r²SCAN+rVV10 run on Hg3Se2S (space group Imm2) finished: volume = 27.8 Å³ per atom
DFT-PBEsol run on ordered TiGe0.75Si0.25 (space group P21/m) finished: volume = 15.3 Å³ per atom
r²SCAN+rVV10 run on Mg3TiO2(BO3)2 (space group Pmc21) finished: volume = 9.6 Å³ per atom
hybrid DFT (HSE06) run on NaV3O7 (space group Pnma) finished: volume = 13.3 Å³ per atom
DFT (r2SCAN) run on VBe16Sn7Ge8As32 (space group P-4) finished: volume = 20.9 Å³ per atom
hybrid DFT (HSE06) run on LuAg4Ir3(SO4)8 (space group C2/m) finished: volume = 13.6 Å³ per atom
DFT (r2SCAN) run on LaTa2O6 (space group C2/m) finished: volume = 14.2 Å³ per atom
r²SCAN+rVV10 run on BaY2ZnO5 (space group Pnma) finished: volume = 13.7 Å³ per atom; vs observed: volume = 13.81 Å³/atom (diffraction)
DFT-PBEsol run on La4Mg7Ge6 (space group C2/m) finished: volume = 23.2 Å³ per atom; vs observed: volume = 23.76 Å³/atom (296 K, diffraction)
HSEsol run on zinc-blende lead monotelluride (space group F-43m), no spin finished: volume = 46.7 Å³ per atom; vs observed: PbTe (Fm-3m): volume = 33.61 Å³/atom (298 K, diffraction)
DFT (r2SCAN) run on LaSbS (space group Pnma) finished: volume = 26.6 Å³ per atom
hybrid DFT (HSE06) run on LiLa2TaO6 (space group P21/c) finished: volume = 13.0 Å³ per atom